Simulation summary

PBE+D4 run on cubic strontium fluoride (space group Fm-3m, cubic), under an applied pressure of 4 GPa finished: static dielectric constant ε0 = 6.4; vs measured: SrF2 (Fm-3m) at ambient pressure: static permittivity 6.5 (300 K, 500 Hz to 100 GHz)
PBEsol run on vacancy-ordered double perovskite Cs2TeCl6 (space group Fm-3m), +1% biaxial strain in the (001) plane finished: static dielectric constant ε0 = 7.7
PBE run on rhombohedral LiNaNb2O6 (space group R3, rhombohedral) finished: static dielectric constant ε0 = 36.3
PBEsol run on trigonal barium antimonate (BaSb2O6) (space group P-31m, trigonal) finished: static dielectric constant ε0 = 9.6
PBEsol run on HfSiO4 (space group I41/amd), +3% shear strain between [110] and [001] finished: static dielectric constant ε0 = 11.9; vs measured: unstrained HfSiO4 (I41/amd): static permittivity 9.71 (powder, LCR meter at 1 MHz)
PBEsol run on zinc-blende CdTe (space group F-43m), at 1 GPa (remark: doubtful) finished: static dielectric constant ε0 = 11.9; vs measured: CdTe (zincblende, F-43m) at ambient pressure: static permittivity 10.4
PBEsol run on tetragonal Ba2HfO6Zr (space group P4/mmm, tetragonal), ε_[110] = -1%, uniaxial finished: static dielectric constant ε0 = 52.8
PBE+D3(BJ) run on orthorhombic silicon diselenide (SiSe2) (space group Ibam, orthorhombic), constrained to the SiS2 lattice finished: static dielectric constant ε0 = 8.2
PBE+D3(BJ) run on trigonal antimony triiodide, under an applied pressure of 4 GPa finished: static dielectric constant ε0 = 19.3; vs measured: SbI3 (R-3) at ambient pressure: static permittivity 9.1 (at 3.75e8 Hz)
PBEsol run on trigonal Be2CdN2 (space group P-3m1, trigonal) finished: static dielectric constant ε0 = 27.2
PBE run on wurtzite GaN (space group P63mc), +4.5% biaxial strain in the (0001) plane (remark: doubtful) finished: static dielectric constant ε0 = 12.7; vs measured: unstrained GaN (hexagonal, P63mc): static permittivity 9 (298 K)
PBEsol run on GaAlAs2 (space group P3m1) (remark: doubtful) finished: static dielectric constant ε0 = 13.7